Computed values

compound	space group	case	theory	result	experiment
TaW₇	C2/m	-	PET-MAD-S 1.6 (machine-learned potential)	θ_D from elastic constants 328.0 K	-
HfZrCu₂Ga₂	P6̄m2	uniaxial strain ε = +0.5% along [0001]	DFT-PBEsol	calculated energy band gap 0.0 eV	-
Nb₃Si₅C₈	P3m1	2 GPa	SevenNet-l3i5 (machine-learned potential)	mean atomic volume 12 Å3/atom	-
NbCo₆Ti₅	Cmmm	8 GPa	DFT (r2SCAN)	net magnetization 0.5 μB/atom	-
AgTiSnS₄	Imma	uniaxial strain ε = +1% along [001]	DFT (r2SCAN)	mean atomic volume 21 Å3/atom	-
Sr₄N₂BrI	R3̄m	-	TPSS	calculated direct gap E_g,dir 1.972 eV	-
Cu6V2S4TeSe3	Cm	+1% biaxial strain in the (001) plane	DFT (r2SCAN)	mean atomic volume 21 Å3/atom	-
SrIn₂O₄	Ama2	(001) biaxial strain, ε = +1.5%	hybrid DFT (HSE06)	calculated direct gap E_g,dir 2.845 eV	unstrained SrIn2O4 (orthorhombic, Pnma): band gap 3.67 eV (powder, diffuse reflectance)
YGa	Cmcm	-	DFT (r2SCAN)	mean atomic volume 24 Å3/atom	volume 23.79 Å³/atom (diffraction)
AuNiS₂	P2/c	-	hybrid DFT (HSE06)	electronic DOS in a window of about ±0.2 eV centered on the Fermi energy 0.501 states/eV per atom	-
Sc₃RhNi₂Ge₃	Amm2	strained +2.25% in shear between [001] and [010]	DFT (r2SCAN)	electronic DOS in a window of about ±0.2 eV centered on the Fermi energy 0.462 states/eV per atom; E_strain 1.953 meV/atom; shear stress 1.774 GPa	-
BaPdRuGe₂	I4̄m2	-	DFT (r2SCAN)	mean atomic volume 22 Å3/atom	-